First-principles data

CaAu2O4 [I41/a] was studied in r²SCAN, where its bulk modulus B0 equals 114 GPa.
Sr3Mg9As8 [P-3m1] was studied in r²SCAN, where its crystallographic density Dx equals 3.71 g/cm^3, its energy relative to competing phases equals 27 meV per atom and its E_coh equals 3.23 eV per atom.
HfPdAs [No. 62] was studied in r²SCAN, where its crystallographic density Dx equals 11.83 g/cm^3, its energy relative to competing phases equals 89 meV per atom, its E_coh equals 5.29 eV per atom and its total density of states (TDOS) at EF equals 0.49 per eV per atom.
cobaltic fluoride [No. 141] was studied in r2SCAN+rVV10, where its ΔHf equals -2.12 eV per atom. In experiments on CoF3 (R-3c), the formation enthalpy is -193.8 kcal/mol, or -2.101 eV/atom (298 K).
Within PBE, AgPbF8 [No. 12] is found to have a largest atom-resolved magnetic moment of 0.37 Bohr magnetons, a μ_0M_s of 0.00 T and an energy of the lowest non-ferromagnetic order relative to the ferromagnetic state of -10 meV per magnetic atom.
zircon-type gadolinium chromate(V) was studied in r2SCAN+U, where its μ_0M_s equals 1.14 T. In experiments on GdCrO4 (I41/amd), the saturation moment per atom is 1.312 μB (powder, 4 K, SQUID magnetometry at 9 T).
Na2PdH6 [P-3m1] was studied in r²SCAN, where its net magnetic moment μ equals 0.00 Bohr magnetons per atom.
Tl7CuF9 [No. 12] was studied in r²SCAN, where its volume equals 20.3 Å3/atom.